First-principles data

formula	space group	system	method	remark	result	measured
ordered Mg0.5Zn0.5TlF3	Fm-3m	-	PET-MAD-S 1.6 (machine-learned potential)	-	Voigt–Reuss–Hill shear modulus 36.64 GPa; Hill-averaged Young's modulus 95.10 GPa; frequency of the highest optical mode at Γ in the computed cell 463.0 1/cm; Poisson's ratio (Voigt–Reuss–Hill average) 0.298; isotropic aggregate V_P 4.143 km/s; speed of sound (shear waves, polycrystal) 2.223 km/s	-
ordered Mg0.2Zn0.8Se0.4Te0.6	R3m	-1% uniaxial strain along [1-100]	SevenNet-l3i5 (machine-learned potential)	without LO-TO splitting	highest phonon wavenumber at q = 0 (without LO–TO splitting) 264 1/cm	-
LuP3YZr	Cmcm	-	rev-vdW-DF2	-	density of states within about 0.4 eV of the Fermi energy 0.274 states/eV per atom	-
AuTa4	Fmmm	-3% biaxial strain in the (010) plane, other dimensions held	HSE06	-	calculated energy gap 0.0 eV	-
CuPbAsO4	P-1	-0.75% biaxial strain in the (001) plane	LDA	-	calculated energy gap 2.0 eV	-
Ba3O7Ti2	I4/mmm	-	optB86b-vdW+U	-	CBM effective mass 0.70 m₀	-
GeHfS	P4/nmm	-	PBEsol	-	average volume per atom 17 Å^3/atom	volume 17.25 Å³/atom (diffraction)
KSe4TeTl	Cm	+2.4% biaxial strain in the (001) plane, other dimensions held	r²SCAN	-	E(ε) − E(0) 5.279 meV atom⁻¹; average in-plane stress (tensile positive) 1.062 GPa	-
AlCuPd2	Cmmm	-	PBEsol+DMFT	-	largest persistent d-electron local moment in the paramagnet 0.019 μB; instantaneous d-shell moment (maximum over sites) 0.656 μB; quasiparticle mass enhancement factor m*/m_b 1.012	-
GeSi2	P-3m1	-	evGW@r²SCAN	-	calculated lowest direct band-gap energy E_dir 2.064 eV	-
La2TaVO8	I-4m2	-	EV93	-	CBM effective mass 2.01 m₀	-
AsC2GaTi4	P-6m2	-	r²SCAN	-	intrinsic resistivity at 300 K 34 μΩ cm	-
Ni2SnZr2	Cmmm	-	r²SCAN	-	compression modulus 129 GPa	-
LaNRu2Si2	I4/mmm	+3% uniaxial strain along [110], other dimensions held	HSE12s	-	density of states within about 0.2 eV of the Fermi energy 0.130 states/eV per atom; E(ε) − E(0) 12.84 meV atom⁻¹; uniaxial stress (+ tensile, − compressive) 8.452 GPa	-
InSb2Sn	Cmmm	-	HSE06	-	density of states within about 0.2 eV of the Fermi energy 0.526 states/eV per atom; avg. Fermi velocity v_F 8.177 10⁵ m/s	-
B3N2P	Imm2	-1.5% biaxial strain in the (100) plane, other dimensions held	SCAN+rVV10	-	calculated lowest direct band-gap energy E_dir 1.046 eV	-
F4O4P3Sb	P1	-	DD-PBE0+SOC	-	calculated lowest direct band-gap energy E_dir 5.670 eV	-
Ba2SrWO6	C2/m	-	AM05	-	calculated energy gap 2.9 eV	-
ordered Mg0.5Zn0.5S	R3m	-	r²SCAN+rVV10	doubtful: it includes the strain energy of another functional's geometry	E_f -1.3 eV/atom	-
AgCuPt	I4mm	-	PBEsol	without LO-TO splitting	highest phonon wavenumber at q = 0 (without LO–TO splitting) 221 1/cm	-
Al3Cu2Sr	P6/mmm	-	r²SCAN	-	average volume per atom 18 Å^3/atom	-
NbW3	Immm	at 4 GPa	r²SCAN	-	a 3.179 Å; b 4.500 Å; c lattice constant 9.010 Å; crystal density 16.61 g/cm³; mean NN distance 2.742 Å; shortest center-to-vertex distance in the W coordination polyhedron 2.738 Å	-
MgCu2InGaS5	Cm	-	r²SCAN	-	CBM effective mass 0.17 m₀	-
ordered In0.5Ga0.5As0.75Sb0.25	P3m1	+0.5% biaxial strain in the (0001) plane	PET-OMat-S (machine-learned potential)	without LO-TO splitting	highest phonon wavenumber at q = 0 (without LO–TO splitting) 233 1/cm	-
KLiSe	Pnma	-	PBEsol	-	E_f -1.2 eV/atom	-
Mg2PdPt	I4/mmm	-	r²SCAN	-	average volume per atom 16 Å^3/atom	-
calcium peroxide	C2/c	-	LDA	-	average volume per atom 12 Å^3/atom	-
black phosphorus	Cmce	+3% shear strain between [100] and [001]	LDA	-	density of states within about 0.2 eV of the Fermi energy 0.054 states/eV per atom; E(ε) − E(0) 4.030 meV atom⁻¹; shearing stress (τ) 2.411 GPa	-
Co2FeNPd	P4/mmm	-	MACE-MPA-0 (machine-learned potential)	-	wavenumber of the lowest-lying optical phonon at the Brillouin zone centre (negative if imaginary) 86.32 1/cm	-
beryllium hydride	I-42d	-3.6% uniaxial strain along [100], other dimensions held	BEEF-vdW	-	E(ε) − E(0) 2.296 meV atom⁻¹; uniaxial stress (+ tensile, − compressive) -2.047 GPa	-
MgLi2SiTe4	I-42m	+2% uniaxial strain along [100]	PBEsol	-	ε(0) 9	-
Al5As4In2P3	R3m	-	HSE06	-	average volume per atom 23 Å^3/atom	-